Ag$_2$SrSiSe$_4$ [I222, #23] by r2SCAN+rVV10 shifted to the HSE06 gap => zero-frequency electronic refractive index 2.60, electronic contribution to the dielectric constant 6.75, refractive index at 589 nm 2.84, optical anisotropy Δn in the long-wavelength limit 0.213, birefringence at 589 nm 0.307, photon energy hν at the 1 per micron onset of direct absorption 2.35 eV
Hg$_2$RbCsCl$_6$ [C2/c, #15] by r2SCAN+rVV10 => mean Bader basin volume V$_{Bader}$ of Cs 38.7 Å³, mean Bader basin volume V$_{Bader}$ of Rb 28.0 Å³, mean Bader basin volume V$_{Bader}$ of Hg 22.8 Å³, mean Bader basin volume V$_{Bader}$ of Cl 33.4 Å³
YKHP$_3$O$_{10}$ [P$\bar{1}$, #2] by r2SCAN => cell volume per atom 12.8 Å³ per atom
TlSH [Cmcm, #63] by r2SCAN => electron band mass 0.32 m_e
Sr2AgGe2 [C2/m] by r2SCAN => N(E$_F$) 0.41 per eV per atom
Ga$_2$Ir$_7$Sr$_3$ [R$\bar{3}$m, #166] by r2SCAN => elastic modulus c$_{11}$ 264 GPa, elastic modulus c$_{12}$ 117 GPa, elastic modulus c$_{13}$ 107 GPa, elastic modulus c$_{33}$ 298 GPa, elastic modulus c$_{44}$ 56.1 GPa, elastic modulus c$_{14}$ 7.5 GPa
Sr2CaScSe4 [P2/m] by r2SCAN+rVV10 => shortest Sc–Se distance 2.82 angstrom, shortest Ca–Se distance 2.91 angstrom, shortest Sr–Se distance 3.03 angstrom
Li3CrO4 [P212121] by r2SCAN+U => elastic modulus c$_{44}$ 32.3 GPa, elastic modulus c$_{55}$ 36.3 GPa, elastic modulus c$_{66}$ 43.9 GPa
ZrGe$_2$ [Fddd, #70] by r2SCAN => cell volume per atom 18.1 Å³ per atom; vs observed: ZrGe2 (Cmcm): volume 17.78 Å³/atom (diffraction)
double perovskite WCdBa$_2$O$_6$ by r2SCAN => electron band mass 1.90 m_e
Ca$_6$P$_3$N [R$\bar{3}$, #148] by r2SCAN+rVV10 => bulk modulus under hydrostatic loading 40.2 GPa
atokite (SnPd$_3$) by r2SCAN => main component V$_{zz}$ of the EFG tensor at Sn 0.00 ×10²¹ V/m²
K2BaGeO4 [I-4] by r2SCAN => calculated VBM–CBM gap 3.51 eV
Ce$_3$Br$_7$Cl [P3m1, #156] by HSE06 => calculated single-spin-channel band gap 4.98 eV
Cu$_2$PrNaF$_8$ [I422, #97] by r2SCAN (remark: 4f levels left out) => E above hull 9 meV atom⁻¹, calculated density 4.69 g/cm^3, net non-4f magnetic moment 0.00 μB per formula unit
In$_3$RhMgLa [Pmma, #51] by r2SCAN => lightness (L*) 81, CIELAB a* 0.00, colour coordinate b* 7, chroma in the CIE L*a*b* colour space 7